formula & space group & case & theory & remark & result & experimental value \\
\hline
Zn$_3$SeTe$_2$(11$\bar{2}$0) & #156 & 6.4 Å film & HSE06@PBE & - & computed E$_g$^dir 2.641 eV & - \\
In2GaSe2S & - & sheet & DFT (LDA) & - & IP 6.14 eV & - \\
GaAlN2 & Cm & As substituting for N (site 4 of 6), 1 in 18 & DFT-PBE & - & lattice constant a 11.84 Å; lattice constant b 3.224 Å; unit-cell parameter c 7.632 Å; average distance from the dopant site to its 4 nearest neighbors 2.272 Å; change in average atomic volume 4.765 % & - \\
ordered Mg$_{0.6}$Cd$_{0.4}$O & #71 & - & HSE06@PBE & - & computed E$_g$^dir 3.427 eV & - \\
TiO$_2$(B) & #12 & (110) face, 10.7 Å film & DFT-PBEsol & - & electron affinity (EA) 4.58 eV & TiO2 (phase not stated): electron affinity 4.8 eV (single crystal, (110) face, derived from measured work function minus bulk Fermi level depth, UPS and conductivity) \\
Al$_4$CuW & #67 & Fe$_\text{Cu}$ center, 1 in 6 & SevenNet-l3i5 (machine-learned potential) & - & substitution energy -0.44 eV & - \\
NiFe$_3$Si$_2$(010) & #38 & 7.8 Å film & DFT-PBEsol & - & surface energy 1.83 J m⁻² & - \\
K2Li2HfTiN4 & I-42m & - & DFT-PBE & - & electron effective mass 0.73 mₑ & - \\
Al$_3$Ga$_2$InN$_6$ & #156 & V$_\text{Ga}^{×}$ center (site 1 of 2), 36-atom cell & DFT-PBEsol & doubtful: the moment doesn't fit the electron count, so bands are partly filled on this k-mesh & net μ$_{spin}$ per cell 2.124 Bohr magnetons; maximum spin magnetic moment on a single atom 0.388 Bohr magnetons & - \\
ScNi & #123 & Pt$_\text{Ni}$ center, under +3% of biaxial strain in the (001) plane, 25% Pt & DFT-r2SCAN & - & D(E) averaged from about 0.4 eV below to about 0.4 eV above E$_F$ 0.648 states/eV per atom & - \\
Heusler Co$_2$MnSi(110) & - & 7.9 Å film & MACE-MPA-0 (machine-learned potential) & - & surface energy 1.96 J m⁻² & - \\
ordered ZnSe$_{0.4}$Te$_{0.6}$ & #160 & - & DFT-PBE & - & volume 27.1 Å³/atom & - \\
TiHf$_2$C$_3$(001) & #139 & 13.5 Å film & r2SCAN+rVV10 & - & D(E) averaged from about 0.2 eV below to about 0.2 eV above E$_F$ 0.132 states/eV per atom & - \\
AlMg$_3$BS$_6$ & #31 & - & WC & doubtful: it includes the strain energy of another functional's geometry & ΔE$_{mix}$ vs. Pnnm Mg$_3$B$_2$S$_6$ and Pnnm Mg$_3$Al$_2$S$_6$ 5.722 meV per atom & - \\
AgMgSb(110) & #216 & 9.2 Å film & PBE+D3(BJ) & doubtful: it includes the strain energy of another functional's geometry & surface energy 0.96 J m⁻² & - \\
alpha-AlH$_3$(11$\bar{2}$0) & - & 6.7 Å film & AM05 & - & computed E$_g$^dir 2.310 eV & bulk AlH3 (R-3c): optical gap 3.72 eV (powder, UV-vis diffuse reflectance absorption edge) \\
ordered InSe$_{0.5}$S$_{0.5}$ & #160 & ultrathin sheet, 2 layers & PBE0@PBE & - & computed E$_g$^dir 2.551 eV & - \\
Hf2ZrS3Se3 & Cm & sheet, 3 layers & PBE+D3(BJ) & - & mean nearest-neighbour distance 2.579 Å; thickness between the outermost atoms 15.16 Å; average spacing between adjacent layers 5.956 Å & - \\
Mg4TeSSe2 & P2/m & - & DFT-PBEsol & - & electron effective mass 0.26 mₑ & - \\
ordered W$_{0.25}$Mo$_{0.75}$N & #187 & S$_\text{N}$ center (next to 3 Mo and 3 W), 25% S & DFT-PBEsol & - & D(E) averaged from about 0.4 eV below to about 0.4 eV above E$_F$ 0.550 states/eV per atom & - \\
SnGeSSe & R3m & neutral Sn interstitial, 28-atom cell & optB86b-vdW & - & computed electronic gap between occupied and empty levels 0.032 eV & - \\
Ba2MnO3 & C2/c & neutral O interstitial, 24-atom cell & r2SCAN+rVV10 & not the ground state & net μ$_{spin}$ per cell 18 Bohr magnetons; maximum spin magnetic moment on a single atom 3.803 Bohr magnetons & - \\
ordered Hf$_{0.75}$Zr$_{0.25}$Se$_2$ & #10 & - & PBE+D3(BJ) & - & lattice constant a 6.070 Å; lattice constant b 7.445 Å; unit-cell parameter c 6.438 Å; ρ$_{calc}$ 7.183 g/cc; mean nearest-neighbour distance 2.667 Å; lattice parameter β (conventional cell) 90.03 degrees & - \\
monoclinic HfO2 & P21/c & N substituting for O (4-fold site), 6.25% N & DFT-PBE & - & lattice constant a 5.137 Å; lattice constant b 5.245 Å; unit-cell parameter c 5.375 Å; average distance from the dopant site to its 4 nearest neighbors 2.240 Å; change in average atomic volume 0.677 % & - \\